Calculated properties

- YAlN2 (space group Pna21), (100) surface, 11.9 Å film: HISS+SOC calculated smallest direct gap 2.653 eV
- HgI2 (space group I4_1/amd, no. 141), 2D form, 1-layer-thick film: HISS calculated smallest direct gap 3.296 eV, hole mass (harmonic mean over directions) 0.678 m_e; vs experiment: bulk HgI2 (P42/nmc): band gap = 2.13 eV (300 K)
- θ-Al2O3 (space group C2/m), (100) surface, 17.2 Å film: PBEsol calculated smallest direct gap 4.560 eV; vs experiment: bulk Al2O3 (α, R-3c): band gap = 8.8 eV (direct)
- TaZrAlO6 (space group P4_2nm, no. 102): HSE06 calculated smallest direct gap 4.470 eV
- SnGe2Si2 (100) surface (space group C2/m, no. 12), H-passivated thin film, t = 10.1 Å: LDA calculated smallest direct gap 0.683 eV
- BaCdO2 (space group Pnma), (001) surface, 17.9 Å film: optB88-vdW calculated smallest direct gap 1.329 eV
- Cs2In2As2O (space group C2/m): r2SCAN+rVV10+SOC calculated smallest direct gap 1.254 eV
- PbGe2F6 (010) surface (space group C2/m, no. 12), 10.4 Å thick: HSE06 calculated smallest direct gap 4.762 eV
- stannite InZn2CuS4 (100) surface, 8.1 Å thick: r2SCAN+D3(BJ)-ATM+SOC calculated smallest direct gap 1.702 eV
- AcNaTe2, thin film exposing the (11-20) face, roughly 9 Å in thickness, a {110} face of the cubic parent, outermost actinium substituted with bismuth: HSE06 calculated smallest direct gap 1.864 eV
- Ba2CaTeO6 (space group Fm-3m): PBEsol calculated smallest direct gap 3.388 eV
- pyrite-type PbO2 (001) surface, 5.4 Å thick: r2SCAN+rVV10 calculated smallest direct gap 0.966 eV
- ZnBeTe2, thin film exposing the (010) face, thickness ≈ 8 Å, indexed as {11-20} in the underlying hexagonal cell, Se substituted for the outermost Te: HSE06 calculated smallest direct gap 3.397 eV
- RbFr4Br5 (010) surface (space group Immm, no. 71), 3.6 Å thick: HSE06 calculated smallest direct gap 4.872 eV
- Sn2CdPbS4 (space group Pm, no. 6): HSE06 calculated smallest direct gap 0.601 eV, hole mass (harmonic mean over directions) 0.222 m_e
- ZnSrAsF (100) surface (space group P4/nmm, no. 129), 6.1 Å thick: HSE06 calculated smallest direct gap 1.323 eV
- In2Al3P2As3 (space group Imm2): r²SCAN calculated smallest direct gap 1.468 eV
- Cd3S2Te (100) surface (space group Imm2, no. 44), 6.4 Å thick: HISS+SOC calculated smallest direct gap 2.832 eV
- AcCsSSe (11-20) surface (space group R3m, no. 160), 4.5 Å thick: sX-LDA calculated smallest direct gap 2.712 eV
- BiCa4Te2I (space group I4/mmm, no. 139): HSE06 calculated smallest direct gap 1.743 eV
- MoTe2 (space group P-6m2, no. 187): r2SCAN+rVV10 calculated smallest direct gap 1.105 eV; vs experiment: MoTe2 (P63/mmc): smallest direct gap = 1.06 eV (roughly, as the A exciton's energy, at an unstated temperature, by spectroscopic ellipsometry, on exfoliated multilayer flakes)
- SnGeSe4 (space group C2/c), sheet, 1 layer: HSE12 calculated smallest direct gap 1.415 eV
- SnTiS3Se (space group Cm, no. 8), 2D form, 1-layer-thick film: HSE06+D3(BJ) calculated smallest direct gap 1.355 eV
- P2S3 (space group Pmn2_1, no. 31), 2D form, 4-layer: HSE12s calculated smallest direct gap 3.461 eV